Computed values

1. Mg₂SSe (P4̄m2): LDA volume 23.6 Å^3/atom
2. intermetallic AgCu₅ (P4/mmm): optB88-vdW volume 12.9 Å^3/atom
3. Sn₂Hf₂Se₃S₅ (Cm): HSE06+D3(BJ) volume 22.8 Å^3/atom
4. LiFeCl₆ (lithium iron chloride) (P1̄): PET-OMat-S (machine-learned potential) volume 22.5 Å^3/atom
5. Au₂K₆IBr₃ (C2): HSE06 volume 39.5 Å^3/atom
6. KLi₂F₃ (potassium lithium fluoride) (I4/mmm): r2SCAN volume 11.3 Å^3/atom
7. RbInW2O8 (P-3m1): PBEsol volume 18.9 Å^3/atom; vs measured: volume = 18.70 Å³/atom (diffraction)
8. intermetallic Hf₅In (P4/mmm): PET-MAD-S 1.6 (machine-learned potential) volume 22.0 Å^3/atom
9. AlTaO4 (C2/m): r2SCAN volume 11.7 Å^3/atom; vs measured: volume = 11.73 Å³/atom (diffraction)
10. BaZrN₂ (barium zirconium nitride) (P4/nmm): r2SCAN volume 18.3 Å^3/atom
11. Be₂F₃I (Cm): PET-MAD-S 1.6+D3(BJ) (machine-learned potential) volume 18.9 Å^3/atom
12. Au₄Tl₂KRbTe₄ (C2/m): r2SCAN volume 31.5 Å^3/atom
13. CoPtW₂P₄ (cobalt platinum tungsten phosphide) (P3̄m1): HISS+SOC volume 13.7 Å^3/atom
14. In₃GaAs₄ (indium gallium arsenide) (Pmm2): MACE-MPA-0 (machine-learned potential) volume 28.2 Å^3/atom
15. intermetallic MgScZnGa (Pmmm): PBEsol volume 17.7 Å^3/atom
16. intermetallic Sc₂Co₃Ga (R3̄m), under 5 GPa pressure: HSE06 volume 13.4 Å^3/atom
17. NaLiSe (sodium lithium selenide) (P4/nmm): SCAN volume 19.9 Å^3/atom
18. ScIn₂N₃ (scandium indium nitride) (P3̄m1), -0.75% (0001) biaxial strain: r2SCAN volume 12.1 Å^3/atom
19. In₂Ga₂AlAs₅ (indium gallium aluminum arsenide) (R3m): CAM-B3LYP+SOC volume 25.0 Å^3/atom
20. WSTe (R3m): PET-MAD-S 1.6+D3(BJ) (machine-learned potential) volume 21.1 Å^3/atom
21. intermetallic Y₂RuAl (P4/mmm): revTPSS volume 21.2 Å^3/atom
22. ScBaGeF (P4/nmm), +2% (110) biaxial strain: PBEsol volume 25.1 Å^3/atom
23. Hf2B (R3m): SevenNet-l3i5 (machine-learned potential) volume 16.4 Å^3/atom
24. intermetallic TiRhCo₂ (I4/mmm), under 4.5 GPa pressure: LDA volume 11.5 Å^3/atom
25. CaZnSi2N4 (I-4): PET-MAD-S 1.6 (machine-learned potential) volume 11.3 Å^3/atom
26. Bi₂SSeCl₂ (Cm): MACE-MPA-0+D3(BJ) (machine-learned potential) volume 29.1 Å^3/atom
27. Rb2KNaAu4Se2S2 (Imm2): PBEsol+D3 volume 26.6 Å^3/atom
28. ZrSSe (P2₁/m), +0.75% (100) biaxial strain: HSE06+D3 volume 25.0 Å^3/atom
29. Al₂GaN₂Sb (Cm): PBEsol volume 14.7 Å^3/atom
30. In₄Rb₂IClBr₄ (Cmmm): PBEsol volume 36.9 Å^3/atom
31. ZnMg₃CsPAs₂ (Pmm2): LDA volume 23.7 Å^3/atom
32. NbP2 (C2/m), +1% biaxial strain in the (001) plane: PET-OMat-S (machine-learned potential) volume 16.5 Å^3/atom